DFT results

* tetragonal B4 Ga1 P4 Sb1 (I$\bar{4}$): HSE06 calculated band gap 1.7 eV
* tetragonal Ga1 In2 Zr1 (I4/mmm): PBEsol resistivity at 300 K 11 μΩ cm
* rhombohedral As2 B1 Ga1 (R3m), +0.5% biaxial strain in the (10-10) plane: mBEEF volume 18 Å³/atom
* tetragonal Co2 Nb1 Si2 Ta1 (P$\bar{4}$m2): MACE-MPA-0 (machine-learned potential) (remark: without LO-TO splitting) highest zone-center phonon 286 cm-1
* tetragonal Li1 Rb1 Se2 Zn1 (I$\bar{4}$m2): PBEsol+D3(BJ) (remark: doubtful) hole mass (harmonic mean over directions) 0.549 m_e
* tetragonal Al4 As2 P1 Sb1 (I$\bar{4}$), on the lattice of Ga4As2PSb: HSE06 calculated smallest direct gap 1.744 eV
* wolframite-type scandium tantalate, +1.5% biaxial strain in the (010) plane: HSE12s volume 12 Å³/atom
* monoclinic lanthanum niobate, +1% biaxial strain in the (010) plane: r2SCAN longest distance from O to its first shell of neighbours 1.906 Å, strain normal to the (010) plane -0.794 %
* tetragonal Al4 In1 N5 (I$\bar{4}$): TPSS (remark: doubtful: it includes the strain energy of another functional's geometry) formation energy -1.1 eV/atom
* monoclinic In2 Lu2 S1 Se5 (Cm): rVV10 electron effective mass 0.12 m_e
* In6Si5 (R-3c): PET-MAD-S 1.6 (machine-learned potential) formation energy 0.3 eV/atom
* tetragonal O1 Se3 Sr4 (P4/mmm): PBEsol bulk modulus 48 GPa
* tetragonal Cr1 H5 K2 (P4/mmm): HSE06 magnetic moment 0.0 μB/atom
* Rb6Au2IBr3 (C2), on the lattice of Cs6Au2IBr3: HSE06 calculated band gap 3.7 eV
* hexagonal Ru5 Ta1 (P$\bar{6}$2m): rev-vdW-DF2 calculated band gap 0.0 eV
* Ti3N (P6322): TM formation energy -1.0 eV/atom
* hexagonal Ga1 In2 O6 Sc1 (P$\bar{6}$m2): PBEsol lowest optical phonon at the zone centre (negative if imaginary) 76.83 cm⁻¹, mean electronic relative permittivity 4.672, mean lattice thermal conductivity at 300 K 12.59 W/(m K), lattice thermal conductivity across the c axis at 300 K 13.59 W/(m K), lattice thermal conductivity along the c axis at 300 K 10.59 W/(m K), mean lattice thermal conductivity at 300 K with a single isotope of each element 12.62 W/(m K)
* Pb6SSe5 (C2/m), -0.5% biaxial strain in the (100) plane: HISS calculated band gap 0.8 eV
* rhombohedral Au1 La1 Pd2 (R$\bar{3}$m): PBEsol density of states within about 0.2 eV of the Fermi level 0.411 states/eV per atom, mean Fermi velocity 6.355 10⁵ m/s, shear modulus (Hill average) 25.00 GPa, Young's modulus (Hill average) 68.26 GPa, elastic constant C11 165.7 GPa, elastic constant C12 82.66 GPa
* cubic Ca1 Mg1 Sn1 (F$\bar{4}$3m): PET-OMAD-S (machine-learned potential) volume 30 Å³/atom [observed: Ca1 Mg1 Sn1 (Pnma): volume = 26.68 Å³/atom (diffraction)]
* rhombohedral As1 Br6 Li2 Na1 (R$\bar{3}$): PBEsol volume 27 Å³/atom
* trigonal C2 La1 N1 Sc2 (P$\bar{3}$m1), on the lattice of LaSc2NO2: HISS lowest optical phonon at the zone centre (negative if imaginary) 121.2 cm⁻¹
* orthorhombic Ga1 N4 Sc2 Y1 (Pmmm): PET-OMAD-S (machine-learned potential) volume 12 Å³/atom
* tetragonal Cu1 K1 O1 (I4/mmm): MACE-MPA-0 (machine-learned potential) (remark: without LO-TO splitting) highest zone-center phonon 580 cm-1
* tetragonal Hg3 Te5 Zn2 (I$\bar{4}$m2): r2SCAN lowest optical phonon at the zone centre (negative if imaginary) 17.00 cm⁻¹
* K4IClBr2 (I-4), +2.25% biaxial strain in the (001) plane: GW (G0W0@r2SCAN) calculated smallest direct gap 6.828 eV
* orthorhombic Cu1 Ga2 Ni2 Ru1 Ta2 (C222): PBEsol (remark: without LO-TO splitting) highest zone-center phonon 250 cm-1
* tetragonal Al1 As4 Ga2 In1 (P$\bar{4}$m2): M06-HF calculated band gap 5.6 eV
* rhombohedral Hf2 N2 Ta1 (R$\bar{3}$m): PBEsol resistivity at 300 K 34 μΩ cm
* rhombohedral Bi2 O6 Pb1 Sn1 (R3): PBEsol calculated band gap 2.1 eV
* tetragonal Al3 Co1 Ni1 Ru1 (P4mm), +1% biaxial strain in the (001) plane: HSE12 density of states within about 0.2 eV of the Fermi level 0.172 states/eV per atom, energy relative to the unstrained cell 3.130 meV/atom, mean in-plane stress, positive in tension 4.042 GPa
* rhombohedral Cd1 Se5 Zn4 (R3m), -2.25% biaxial strain in the (0001) plane: PBEsol calculated smallest direct gap 0.748 eV [observed: Cd0.2Zn0.8Se (alloy, zincblende, F-43m): band gap = 2.37 eV (film, 300 K, spectroscopic ellipsometry)]